Within optB88-vdW, Ca4CdTe5 (I4/mmm) is found to have a calculated band gap of 0.55 eV.
Within WC, PdInNiSn2 (P3m1) (on the lattice of PdAuNiSn2) is found to have a calculated band gap of 0.00 eV.
Within DFT-PBEsol, NbNi6Ge (P-6m2) is found to have a calculated band gap of 0.00 eV.
CuNb2OS5 (P1) (+1.5% strain applied along the [010] axis) was studied in DFT-HSE06, where its calculated band gap equals 0.00 eV.
Within DFT-HSE06, AlAsO4 (Cmmm) is found to have a calculated band gap of 3.58 eV.
Ga5PAs3Sb (Imm2) was studied in DFT-HSE06, where its calculated band gap equals 1.17 eV.
AlCHfSc2 (P4/mmm) was studied in HISS+SOC, where its calculated band gap equals 0.00 eV.
Within DFT-HSE06, Be2S3TeZn2 (Pm) is found to have a calculated band gap of 2.76 eV.
Within BLYP, Ge2Pb3Se2Te3 (R3m) (lattice fixed to that of Pb3Sn2Se2Te3) is found to have a calculated band gap of 0.97 eV.
cobalt monosilicide (CoSi) (Immm) ([010]–[001] shear strain: +2.25%) was studied in HISS, where its calculated band gap equals 0.00 eV.
HfMg2Zn3 (P4/mmm) was studied in DFT-r2SCAN, where its calculated band gap equals 0.00 eV.
zinc metavanadate (ZnV2O6) (Amm2) (under 4 GPa) was studied in HSEsol, where its calculated band gap equals 3.17 eV. When ZnV2O6 (C2/m) at ambient pressure is measured, the band gap is 2.09 eV (powder, diffuse reflectance).
LiO (P42/mnm) was studied in DFT-HSE06, where its calculated band gap equals 5.49 eV. In the lab, LiO (P63/mmc) shows an optical gap of 3.0 eV (powder, 295 K, UV/Vis diffuse reflectance).
chalcopyrite zinc germanium phosphide was studied in DFT-PBEsol, where its calculated band gap equals 1.07 eV. When it is measured, the band gap is 2.2 eV (chalcopyrite, 0 K, direct).
L12 Fe3Ga (Pm-3m) was studied in DFT-PBEsol, where its calculated band gap equals 0.00 eV.
BaF5La (C2/c) was studied in GW (G0W0@HSE06), where its calculated band gap equals 10.88 eV.
Cu3Ga2Ir4 (P-3m1) was studied in r²SCAN+SOC, where its calculated band gap equals 0.00 eV.
Within DFT-PBEsol, FeGaSi (F-43m) (on the lattice of FeGaGe) is found to have a calculated band gap of 0.00 eV.
ordered In0.5Ga0.5S (Cm) was studied in HSE06+D3(BJ), where its calculated band gap equals 2.25 eV.
Within DFT-r2SCAN, TaIrGe (F-43m) (on the lattice of TaIrSi) is found to have a calculated band gap of 1.15 eV. In the lab, unstrained TaIrGe (cubic half-Heusler (LiAlSi-type), F-43m) shows a band gap of 1.64 eV (ceramic, 300 K, UV-vis diffuse reflectance).
Within DFT-HSE06, A15 Cr3Pt (under 3 GPa) is found to have a calculated band gap of 0.00 eV.
CaMnRhSi2 (I-4m2) was studied in r²SCAN+rVV10, where its calculated band gap equals 0.00 eV.
Within DFT-HSE06, Ir3Li3Si2SnTi3 (Imm2) (+0.75% isotropic strain within the (100) plane) is found to have a calculated band gap of 1.79 eV.
Pt2S3Se3Ta (Cm) was studied in HSE06+D3(BJ), where its calculated band gap equals 0.00 eV.